{"compound": "Rh2O3(II)-type In2O3", "system": "uniaxially strained by +0.75% along [010]", "experiment": "unstrained In2O3 (cubic bixbyite, Ia-3): highest zone-centre phonon 636.2 cm⁻¹ (single crystal, 10 K, Raman spectroscopy)", "method": "r2SCAN", "remark": "without LO-TO splitting", "top optical phonon [cm⁻¹]": 617}
{"compound": "AuSbS2", "space_group": "P-1", "method": "GW (G₀W₀@HSE06)", "calculated band gap [eV]": 1.60}
{"compound": "tetragonal Ta2ZrHfGe2", "space_group": "I4mm, No. 107", "system": "uniaxially strained by +1% along [110]", "method": "r2SCAN", "volume [Å³ per atom]": 18.6}
{"compound": "cubic BiPbAu", "space_group": "F-43m, No. 216", "system": "at the lattice parameters of AuSnBi", "method": "HSE06", "lowest optical phonon at the zone centre (negative if imaginary) [cm⁻¹]": 74.60}
{"compound": "monoclinic Pt6Co2FeHf3", "space_group": "C2/m, No. 12", "method": "PBEsol+SOC", "net moment [μB per atom]": 0.30}
{"compound": "orthorhombic Ag2RbKO4", "space_group": "Amm2, No. 38", "system": "under an applied pressure of 10 GPa", "method": "r2SCAN", "longest distance from O to its first shell of neighbours [Å]": 1.990, "change in volume [%]": -25.46}
{"compound": "monoclinic Ti2InTlO7", "space_group": "C2, No. 5", "method": "SevenNet-0 (machine-learned potential)", "transverse speed of sound in a polycrystal [km/s]": 2.380, "elastic Debye temperature [K]": 327.1}
{"compound": "monoclinic Ir3Co5Nb4", "space_group": "P2/m, No. 10", "method": "PET-OMat-S (machine-learned potential)", "volume [Å³ per atom]": 14.0}
{"compound": "tetragonal MnNb2", "space_group": "I4/mcm, No. 140", "method": "r2SCAN+rVV10", "net moment [μB per atom]": 0.49}
{"compound": "KInSe", "space_group": "Cmcm", "method": "r2SCAN", "lowest optical phonon at the zone centre (negative if imaginary) [cm⁻¹]": -38.90}
{"compound": "WNi2Al", "space_group": "P4/mmm", "method": "LDA", "energy of formation [eV per atom]": -0.32}
{"compound": "orthorhombic AgCu2Hf3", "space_group": "Cmm2, No. 35", "method": "PET-MAD-S 1.6 (machine-learned potential)", "bulk modulus [GPa]": 121}
{"compound": "rhombohedral AlTi2N", "space_group": "R3m, No. 160", "method": "r2SCAN", "resistivity times mean free path, ρλ (in the basal plane) [10⁻¹⁶ Ω m²]": 12.66, "resistivity times mean free path, ρλ (along c) [10⁻¹⁶ Ω m²]": 18.71, "energy relative to the P63/mmc structure [meV/atom]": 26.27}
{"compound": "triclinic In2Si2S3O3", "space_group": "P1, No. 1", "system": "uniaxially strained by -1% along [001]", "method": "HSE06", "volume [Å³ per atom]": 17.1}
{"compound": "InAl3P2Sb2", "space_group": "Cm", "system": "+2% biaxial strain in the (001) plane, other dimensions held", "method": "SevenNet-0 (machine-learned potential)", "energy relative to the unstrained cell [meV/atom]": 8.217, "mean in-plane stress, positive in tension [GPa]": 2.393}
{"compound": "delafossite AgAlO2", "space_group": "R-3m", "system": "+1% biaxial strain in the (0001) plane", "method": "HSE06", "calculated smallest direct gap [eV]": 4.214}